HfSi₂C₃ in Imm2, (100) slab, 9.6 Å film by HISS → calculated band gap Eg 2.04 eV
LiTiP₂O₇ in P2₁, silicon substituting for phosphorus (site 2 of 2), 1 in 8 by vdW-DF-C09 (remark: doubtful: it includes the strain energy of another functional's geometry) → substitutional energy -2.95 eV
Pd₄Te in P-42₁c, (110) slab, 7.6 Å film by r2SCAN+SOC → DOS within ~0.2 eV of EF 0.673 states/eV per atom
La₂Mn₃ZnGe₄ in P-4m2, neutral germanium-on-manganese antisite (site 3 of 3), 30-atom cell by PBEsol+DMFT → largest screened d-shell local moment in the paramagnetic phase 2.819 μ_B, largest equal-time local magnetic moment of any d shell 3.124 μ_B
CaAu₃Zn₃ in P6₃/m, (0001) slab, 8.4 Å film by GGA-PBEsol → DOS within ~0.2 eV of EF 0.389 states/eV per atom
BaGaAlTe₄ in P4/nbm, (100) slab, 4.2 Å film by HSE06 → CBM depth below vacuum 3.11 eV
Zr₂AgZn₆ in P6/mmm, (10-10) slab, 13.1 Å film by GGA-PBEsol → specific surface energy 1.76 J m⁻²
SnZrS₃ in Pnma, (010) slab, 3.7 Å film by r²SCAN → specific surface energy 0.35 J m⁻²
Ti₄Al₅ in I4/mmm, neutral vacant aluminum site (next to 6 Al and 6 Ti), 27-atom cell, Al-rich by r2SCAN+rVV10 → ΔEf 2.27 eV
Cd₂Zn₃Te₅ in R3m, neutral vacant cadmium site (site 1 of 2), 40-atom cell by r²SCAN → average outward relaxation of the first-neighbor shell around the defect -0.262 angstrom, largest atomic shift in the host crystal 0.270 angstrom
Ag₄Cl₃Br in I-42m, tellurium substituting for chlorine (site 2 of 2), 1 in 12 by r²SCAN → unit-cell parameter a 5.943 angstrom, lattice parameter c 12.56 angstrom, average of the 4 shortest interatomic distances from the doping site 2.657 angstrom, relative change in volume per atom 0.179 %
PtCoGe, (010)-oriented film, about 9 Å thick (on the ordered crystal's own axes) by MS-PBEl → DOS within ~0.2 eV of EF 0.778 states/eV per atom
Zr₃Ru₃Ge₂Si in P-62m by GGA-PBEsol → calculated band gap Eg 0.00 eV
Cs2LiMnO4 in Cmc21, Re substituting for Mn, 1 in 4 by r²SCAN → total magnetization of the cell 6 μ_B, largest atomic spin magnetic moment 1.552 μ_B
CuI, neutral iodine-on-copper antisite in a sheet, 36-atom cell by HISS (remark: doubtful: a label or description may not fit the structure that was computed) → calculated maximum bandgap in the neighbourhood of the Fermi energy 2.102 eV, total magnetization of the cell 2 μ_B, largest atomic spin magnetic moment 0.618 μ_B
RhCoNiAl₃ in P3m1, (11-20) slab, 4.1 Å film by HSE06 → calculated band gap Eg 0.00 eV
Hf₅TaC₆ in C2/m, (010) slab, 14.6 Å film by GGA-PBEsol → calculated band gap Eg 0.00 eV
Ga₂AlN₃ in P-4m2 by GGA-PBEsol → calculated maximum bandgap in the neighbourhood of the Fermi energy 2.345 eV, calculated highest occupied to lowest unoccupied eigenvalue gap 2.345 eV; vs observed: Ga2AlN3 (alloy, P63mc): band gap 4.09 eV (film, photoluminescence peak)
NbS in P-3m1, zirconium substituting for niobium, 1 in 18 by HSE06 → substitutional energy -1.30 eV
In₃SbTe₂ in P-3m1, (10-10) slab, 3.7 Å film by r²SCAN → mean nearest-neighbour distance 2.940 angstrom, slab thickness between the outermost nuclei 3.371 angstrom, closest atom–atom distance 2.931 angstrom
Hg₂Zn₃Te₅ in Cm, (010) slab, 4.4 Å film by r²SCAN → calculated band gap Eg 2.04 eV
rock-salt YN in Fm-3m by r2SCAN+D3(BJ)+SOC → calculated maximum bandgap in the neighbourhood of the Fermi energy 0.563 eV, calculated highest occupied to lowest unoccupied eigenvalue gap 0.563 eV; vs observed: band gap 1.5 eV
Au₃Ag₅ in I-4m2, (100) slab, 10.2 Å film by SevenNet-0 (machine-learned potential) → specific surface energy 0.86 J m⁻²
SiGe in P1, neutral vacant silicon site (site 1 of 7), 28-atom cell, Ge-rich by r2SCAN+rVV10 (remark: doubtful: it includes the strain energy of another functional's geometry) → ΔEf 3.17 eV